Simulation summary

- AlB3N4 (Pm), +3.6% shear strain between [100] and [010]: PBE0@PBE calculated band gap 4.92 eV
- metatelluric acid (H2TeO4) (P2_12_12_1), -1.5% biaxial strain in the (001) plane: rev-vdW-DF2 E(ε) − E(0) 1.056 meV/atom, mean in-plane stress σ_∥ (positive = tensile) -0.695 GPa
- SrCaPBr (P4/mmm): GGA-PBEsol E_f -1.49 eV/atom
- ZnSn3O4 (I4mm), -2% uniaxial strain along [001]: PBE+U+D3(BJ)-ATM calculated band gap 1.27 eV
- Ni2CuAl3 (Pm), -0.75% biaxial strain in the (100) plane: MACE-MPA-0 (machine-learned potential) E(ε) − E(0) 0.902 meV/atom, mean in-plane stress σ_∥ (positive = tensile) -1.503 GPa
- ferroelectric lithium niobate, at 1.5 GPa: GGA-PBEsol (remark: doubtful) electron band mass 1.06 mₑ
- CrMoRu6 (Pmm2): SCAN electronic density of states near the Fermi level (within about 0.2 eV) 0.946 states/eV per atom
- Zn4SeSTe2 (P2/m): HSEsol calculated band gap 0.00 eV
- ZrSi (Cmmm): LDA V/N 17.2 Å3/atom [measured: ZrSi (Cmcm): volume = 17.49 Å³/atom (diffraction)]
- TaNbO5 (Pmn2_1), -3% uniaxial strain along [001]: PET-MAD-S 1.6 (machine-learned potential) E(ε) − E(0) 7.793 meV/atom, uniaxial stress (tension positive) -5.739 GPa
- ordered Ba0.5Sr0.5PbO3 (P4/mmm): SevenNet-l3i5 (machine-learned potential) V/N 16.2 Å3/atom
- TiAl3-type TaGa3, -1% biaxial strain in the (001) plane: LDA V/N 14.8 Å3/atom [measured: unstrained TaGa3 (I4/mmm): volume = 16.05 Å³/atom (diffraction)]
- TiMoCo (Ima2), +1.2% biaxial strain in the (100) plane: r2SCAN+rVV10 V/N 14.1 Å3/atom
- ordered Sn0.5Ge0.5Se (R-3m), +1.2% biaxial strain in the (0001) plane: revTPSS calculated band gap 0.00 eV
- ordered CaHf0.5Zr0.5O3 (P4/mmm): r²SCAN E_f -3.44 eV/atom
- PbHgTe2 (R-3m), at 3 GPa: WC calculated band gap 0.00 eV